DFT results

Al3AsSb2 [No. 156] (-3% strain applied along the [0001] axis) was studied in GGA-PBEsol, where its a equals 4.279 Å, its unit-cell parameter c equals 10.10 Å, its mass density equals 4.139 g/cc, its nearest-neighbor distance averaged over all atoms equals 2.550 Å, its minimum first-shell distance around Al equals 2.439 Å and its largest Al–ligand distance in the first coordination shell equals 2.629 Å.
Within GGA-PBEsol, B2 CoAl [No. 221] is found to have an a of 2.823 Å, a mass density of 6.343 g/cc, a nearest-neighbor distance averaged over all atoms of 2.445 Å, a minimum first-shell distance around Al of 2.445 Å and a largest Al–ligand distance in the first coordination shell of 2.445 Å. In the lab, CoAl (Pm-3m) shows a = 2.855 Å (CsCl type) and a density of 6.14 g/cm³ (B2, from lattice parameters).
zinc-blende ZnSe was studied in GGA-PBEsol, where its a equals 5.638 Å, its mass density equals 5.350 g/cc, its nearest-neighbor distance averaged over all atoms equals 2.441 Å and its mean bond length at the Zn site for 4-fold coordination equals 2.441 Å. Experiment gives it a = 5.671 Å (300 K) and a density of 5.27 g/cm³ (zincblende).
Within GGA-PBEsol, rock-salt BaSe [No. 225] is found to have an a of 6.557 Å, a mass density of 5.095 g/cc, a nearest-neighbor distance averaged over all atoms of 3.279 Å, a minimum first-shell distance around Se of 3.279 Å and a largest Se–ligand distance in the first coordination shell of 3.279 Å. Experimentally, BaSe (Fm-3m) has a = 6.633 Å (cubic) and a density of 5.02 g/cm³ (B1).
zinc-blende BAs (at 10 GPa) was studied in GGA-PBEsol, where its a equals 4.670 Å, its mass density equals 5.591 g/cc, its nearest-neighbor distance averaged over all atoms equals 2.022 Å, its minimum first-shell distance around As equals 2.022 Å, its largest As–ligand distance in the first coordination shell equals 2.022 Å and its volume change equals -6.078 %. Experimentally, BAs (cubic, F-43m) at ambient pressure has a = 4.777 Å (298 K). Experimentally, BAs (zincblende, F-43m) at ambient pressure has a density of 5.22 g/cm³ (300 K).
β-PbO2 was studied in GGA-PBEsol, where its a equals 4.999 Å, its unit-cell parameter c equals 3.413 Å, its mass density equals 9.315 g/cc, its nearest-neighbor distance averaged over all atoms equals 2.175 Å and its mean bond length at the Pb site for 6-fold coordination equals 2.180 Å. Experimentally, it has a = 4.946, c = 3.379 Å (rutile) and a density of 9.37 g/cm³ (298 K).
Within GGA-PBEsol, B3 BeTe (at 0.5 GPa) is found to have an a of 5.597 Å, a mass density of 5.175 g/cc, a nearest-neighbor distance averaged over all atoms of 2.424 Å, a minimum first-shell distance around Te of 2.424 Å, a largest Te–ligand distance in the first coordination shell of 2.424 Å and a volume change of -0.805 %. Experimentally, BeTe (F-43m) at ambient pressure has a density of 5.09 g/cm³. Experimentally, BeTe (sphalerite, F-43m) at ambient pressure has a = 5.61 Å.
Cr [Im-3m] (at 6 GPa) was studied in GGA-PBEsol, where its a equals 2.793 Å, its mass density equals 7.924 g/cc, its nearest-neighbor distance averaged over all atoms equals 2.419 Å, its minimum first-shell distance around Cr equals 2.419 Å, its largest Cr–ligand distance in the first coordination shell equals 2.419 Å and its volume change equals -2.013 %. Measurements on Cr (Im-3m) at ambient pressure find a density of 7.19 g/cm³ (wrought metal). Measurements on Cr (bcc, Im-3m) at ambient pressure find a = 2.885 Å (293 K).
Within GGA-PBEsol, W3Mo2 [R-3m] is found to have an a of 4.448 Å, a unit-cell parameter c of 13.62 Å, a mass density of 15.87 g/cc and a nearest-neighbor distance averaged over all atoms of 2.721 Å.
rock-salt LaP (at 2 GPa) was studied in GGA-PBEsol, where its a equals 5.930 Å, its mass density equals 5.411 g/cc, its nearest-neighbor distance averaged over all atoms equals 2.965 Å, its minimum first-shell distance around La equals 2.965 Å, its largest La–ligand distance in the first coordination shell equals 2.965 Å and its volume change equals -2.411 %. In the lab, LaP (Fm-3m) at ambient pressure shows a density of 5.22 g/cm³. In the lab, LaP (rock-salt, Fm-3m) at ambient pressure shows a = 6.01 Å.
Within GGA-PBEsol, γ-CuTi-type ZrAg is found to have an a of 3.445 Å, a unit-cell parameter c of 6.530 Å, a mass density of 8.532 g/cc and a nearest-neighbor distance averaged over all atoms of 2.877 Å. Experimentally, it has a = 3.47 Å (TiCu type (B11)).
Within PBE+D3(BJ), GaBNAs [No. 187] ((0001) plane strained biaxially by +0.5%) is found to have an a of 3.310 Å, a unit-cell parameter c of 6.679 Å, a mass density of 4.440 g/cc, a nearest-neighbor distance averaged over all atoms of 1.911 Å, a minimum first-shell distance around N of 1.911 Å and a largest N–ligand distance in the first coordination shell of 1.911 Å.
Within GGA-PBEsol, B11 TiCu ((001) plane strained biaxially by +1%) is found to have an a of 3.109 Å, a unit-cell parameter c of 5.771 Å, a mass density of 6.634 g/cc, a nearest-neighbor distance averaged over all atoms of 2.576 Å, a minimum first-shell distance around Ti of 2.611 Å and a largest Ti–ligand distance in the first coordination shell of 3.109 Å. As measured, unstrained TiCu (amorphous) has a density of 6.25 g/cm³. As measured, unstrained TiCu (γ, B11, P4/nmm) has a = 3.12, c = 5.9 Å.
Within GGA-PBEsol, Ni3Cu3Sn2 [P-6m2] is found to have an a of 5.342 Å, a unit-cell parameter c of 4.221 Å, a mass density of 9.617 g/cc and a nearest-neighbor distance averaged over all atoms of 2.560 Å.
Within GGA-PBEsol, NaZnSb [P4/nmm] is found to have an a of 4.395 Å, a unit-cell parameter c of 7.400 Å, a mass density of 4.883 g/cc and a nearest-neighbor distance averaged over all atoms of 2.903 Å. As measured, it has a = 4.42, c = 7.478 Å (tetragonal PbClF (Cu2Sb) type, single crystal, 173 K, single-crystal X-ray diffraction).
Within GGA-PBEsol, MoSi2-type Ti2Pd [No. 139] ((001) plane strained biaxially by +1.5%) is found to have an a of 3.134 Å, a unit-cell parameter c of 9.613 Å, a mass density of 7.112 g/cc, a nearest-neighbor distance averaged over all atoms of 2.720 Å, a minimum first-shell distance around Pd of 2.720 Å and a largest Pd–ligand distance in the first coordination shell of 2.720 Å. Experiment gives unstrained Ti2Pd (C11b, I4/mmm) a = 3.09, c = 10.04 Å.
Within GGA-PBEsol, Nb2CAs MAX phase [No. 194] is found to have an a of 3.302 Å, a unit-cell parameter c of 11.89 Å, a mass density of 8.070 g/cc and a nearest-neighbor distance averaged over all atoms of 2.323 Å. Experiment gives it a = 3.31, c = 11.9 Å (MAX phase) and a density of 8.025 g/cm³ (theoretical density from lattice parameters).
Within GGA-PBEsol, rhombohedral BaTiO3 [No. 160] is found to have an a of 5.635 Å, a unit-cell parameter c of 6.923 Å, a mass density of 6.102 g/cc, a nearest-neighbor distance averaged over all atoms of 2.063 Å, a minimum first-shell distance around Ba of 2.760 Å and a largest Ba–ligand distance in the first coordination shell of 2.888 Å. Experimentally, it has a = 5.654, c = 6.954 Å (diffraction). Experimentally, BaTiO3 (P4mm) has a density of 6 g/cm³ (300 K).
rock-salt NbC [Fm-3m] (+1.6% biaxial strain in the (111) plane) was studied in GGA-PBEsol, where its a equals 4.480 Å, its mass density equals 7.752 g/cc, its nearest-neighbor distance averaged over all atoms equals 2.240 Å, its minimum first-shell distance around Nb equals 2.240 Å, its largest Nb–ligand distance in the first coordination shell equals 2.240 Å and its strain perpendicular to the (111) plane equals -1.163 %. Experiment gives unstrained NbC (cubic, Fm-3m) a = 4.471 Å. Experiment gives unstrained NbC (face-centred cubic, Fm-3m) a density of 7.8 g/cm³.
Within GGA-PBEsol, rock-salt SrTe [Fm-3m] (at 2 GPa) is found to have an a of 6.504 Å, a mass density of 5.196 g/cc, a nearest-neighbor distance averaged over all atoms of 3.252 Å, a minimum first-shell distance around Sr of 3.252 Å, a largest Sr–ligand distance in the first coordination shell of 3.252 Å and a volume change of -4.922 %. As measured, SrTe (rock salt, Fm-3m) at ambient pressure has a = 6.65 Å. As measured, SrTe (rock-salt, Fm-3m) at ambient pressure has a density of 4.83 g/cm³.
Within r²SCAN, cubic Li3Sb is found to have an a of 6.531 Å, a mass density of 3.400 g/cc, a nearest-neighbor distance averaged over all atoms of 2.828 Å, a minimum first-shell distance around Sb of 2.828 Å and a largest Sb–ligand distance in the first coordination shell of 2.828 Å. In the lab, it shows a = 6.572 Å (β, BiF3 type) and a density of 3.34 g/cm³ (β, BiF3 type, X-ray density).
Within GGA-PBEsol, rock-salt SrO is found to have an a of 5.123 Å, a mass density of 5.120 g/cc, a nearest-neighbor distance averaged over all atoms of 2.561 Å and a mean bond length at the Sr site for 6-fold coordination of 2.561 Å. In the lab, it shows a = 5.14 Å and a density of 5.1 g/cm³ (rock-salt).
zinc-blende AlSb was studied in GGA-PBEsol, where its a equals 6.168 Å, its mass density equals 4.210 g/cc, its nearest-neighbor distance averaged over all atoms equals 2.671 Å and its mean bond length at the Sb site for 4-fold coordination equals 2.671 Å. In experiments on AlSb (F-43m), a = 6.14 Å (cubic) and the density is 4.26 g/cm³ (300 K).
Within GGA-PBEsol, CdZnSSe [P3m1] is found to have an a of 4.044 Å, a unit-cell parameter c of 6.645 Å, a mass density of 5.096 g/cc and a nearest-neighbor distance averaged over all atoms of 2.401 Å.